Calculated properties

AlCsF4 [#123]
functional: PBEsol
volume: 15.0 Å³ per atom
measured: AlCsF4 (P-62m): volume 16.12 Å³/atom (diffraction)

Al2InN3 [#164], 3 GPa
functional: r2SCAN
volume: 9.6 Å³ per atom

PtGe [#166]
functional: AM05
volume: 17.3 Å³ per atom
measured: PtGe (Pnma): volume 16.14 Å³/atom (diffraction)

Co2SrB2N [#139], 5 GPa
functional: r2SCAN
volume: 10.7 Å³ per atom

BaMgAl3 [I-4m2], +1% uniaxial strain along [100]
functional: PBEsol+D3(BJ)
volume: 23.7 Å³ per atom

CoNi2Cs2S4 [#69]
functional: HSE06
volume: 25.3 Å³ per atom

In4N3P [#6]
functional: PET-OMat-S (machine-learned potential)
volume: 18.4 Å³ per atom

Zr2AgGa [Fm-3m]
functional: PET-MAD-S 1.6 (machine-learned potential)
volume: 19.3 Å³ per atom

AlGa2InP4 [#38]
functional: PBEsol
volume: 21.4 Å³ per atom

GaInZn4Y6 [#12]
functional: BEEF-vdW
volume: 23.7 Å³ per atom

Sn6AuNi5 [#148], ε_biax = -0.75% in the (0001) plane
functional: SevenNet-l3i5 (machine-learned potential)
volume: 18.2 Å³ per atom

In4Au [#68]
functional: PET-OMat-S (machine-learned potential)
volume: 26.0 Å³ per atom

Zn2Cd4Se5Te [#156], 1.5 GPa
functional: Stillinger-Weber (force field)
volume: 26.2 Å³ per atom

BiCdLi [#216]
functional: PBEsol
volume: 26.2 Å³ per atom

ordered Mg0.5Zn0.5O [#141]
functional: LDA
volume: 9.3 Å³ per atom

VWC [#164]
functional: r2SCAN+SOC
volume: 11.7 Å³ per atom

RuW [#146]
functional: r2SCAN
volume: 15.0 Å³ per atom

ZnIn [#141]
functional: HSEsol
volume: 19.8 Å³ per atom

Zn2AgSc [#225]
functional: optB88-vdW
volume: 16.5 Å³ per atom

ZnAg2SiSSe3 [#8], ε_biax = -0.8% in the (100) plane
functional: PET-OMAD-S (machine-learned potential)
volume: 22.4 Å³ per atom

AlWO4 [#65], ε_biax = -2% in the (001) plane
functional: PET-OMAD-S (machine-learned potential)
volume: 9.7 Å³ per atom
measured: unstrained AlWO4 (C2/m): volume 9.78 Å³/atom (diffraction)

TiGe [#198]
functional: PBEsol
volume: 15.9 Å³ per atom

SrAgO2 [P4/mmm]
functional: PBEsol
volume: 14.5 Å³ per atom

CaBa2H6 [#164]
functional: TM
volume: 15.7 Å³ per atom